formula & symmetry & case & theory & remark & result & measured \\
\hline
Ga3AlP2Bi2 & Amm2 & - & r²SCAN & without LO-TO splitting & top optical phonon 386 cm⁻¹ & - \\
FePb2 & I4/mcm & - & GGA-PBEsol & - & lowest optical phonon at the zone centre (negative if imaginary) 59.34 cm⁻¹ & - \\
PtAl3 & Cmcm & - & r²SCAN & - & volume 15 Å³ per atom & - \\
In3Ga3Al2N8 & R3m & - & HISS+SOC & - & computed smallest direct gap 2.082 eV & - \\
Ga2AlP2Sb & P3m1 & - & PET-MAD-S 1.6 (machine-learned potential) & without LO-TO splitting & top optical phonon 427 cm⁻¹ & - \\
InGaSTe & Pmn21 & - & PET-MAD-S 1.6 (machine-learned potential) & doubtful: it relaxed to a cell whose proportions differ from the given one's by over 8% & shear modulus (Hill average) 12.77 GPa; Young's modulus (Hill average) 31.61 GPa; highest zone-centre vibration of the computed cell 351.0 cm⁻¹; Poisson's ratio (Hill average) 0.238; longitudinal speed of sound in a polycrystal 2.737 km/s; transverse speed of sound in a polycrystal 1.606 km/s & - \\
Pt2GeSi & Cm & - & WC & - & energy of formation -0.5 eV per atom & - \\
IrCu4Al5 & P4/m & - & r²SCAN & - & volume 13 Å³ per atom & - \\
In2Al2N3As & Pm & (001) biaxial strain, ε = -2% & GGA-PBEsol & without LO-TO splitting & top optical phonon 659 cm⁻¹ & - \\
InAlBi2 & Pmmn & on the lattice of InAlSb2 & GGA-PBEsol & without LO-TO splitting & top optical phonon 245 cm⁻¹ & - \\
ZrAgCuSn & F-43m & - & HSE & without LO-TO splitting & top optical phonon 159 cm⁻¹ & - \\
MgTaPt2 & Pmm2 & - & PET-OMAD-S (machine-learned potential) & - & volume 16 Å³ per atom & - \\
SrGa4 & I4/mmm & - & HSE & - & energy of formation -0.4 eV per atom & - \\
BiSbTe2Br2 & Pm & - & rVV10 & - & highest zone-centre vibration of the computed cell 163.7 cm⁻¹; energy of mixing from SbTeBr and BiTeBr in the P21/m structure -0.152 meV/atom & - \\
BaCu2Sn & R-3m & in the unit cell of BaAu2Sn & r²SCAN & - & resistivity at 300 K 46 μΩ cm & - \\
Tl6WO12 & R-3 & in the unit cell of La6WO12 & rev-vdW-DF2 & - & computed smallest direct gap 0.206 eV & - \\
Cr2N & P63/mmc & - & PBEsol+DMFT & - & largest lasting moment of a d shell in the paramagnet 0.317 μB; largest instantaneous moment of a d shell 1.961 μB; mass enhancement of the quasiparticles 1.398 & - \\
CuZn2Ge & Pmm2 & - & LDA (VWN) & - & computed band gap 0.0 eV & - \\
ScAlWO6 & P-31c & - & MACE-MPA-0 (machine-learned potential) & - & elastic constant C44 80.33 GPa; Poisson's ratio (Hill average) 0.280; longitudinal speed of sound in a polycrystal 6.877 km/s; transverse speed of sound in a polycrystal 3.803 km/s; elastic Debye temperature 563.8 K & - \\
ZnIn2SnO6 & R3 & uniaxial [0001] strain of -2.4% & r²SCAN & - & energy relative to the unstrained cell 3.758 meV/atom; uniaxial stress, positive in tension -4.138 GPa & - \\
SrPdH6 & R-3m & - & r²SCAN & - & mean electron mass 0.37 electron masses & - \\
AlB2 & P6/mmm & +2.4% uniaxial strain along [11-20], other dimensions held & LDA & doubtful; without LO-TO splitting & top optical phonon 974 cm⁻¹ & unstrained AlB2 (hexagonal AlB2-type, P6/mmm): highest zone-centre phonon = 980 cm⁻¹ (Raman scattering) \\
Rb2CuBi & Cmcm & - & GGA-PBEsol & - & bulk modulus 15 GPa & - \\
In3GaTeS3 & Pm & - & GGA-PBEsol & - & hole mass (harmonic mean over directions) 0.695 m_e; shear modulus (Hill average) 21.55 GPa; Young's modulus (Hill average) 53.55 GPa; Poisson's ratio (Hill average) 0.243; longitudinal speed of sound in a polycrystal 3.415 km/s & - \\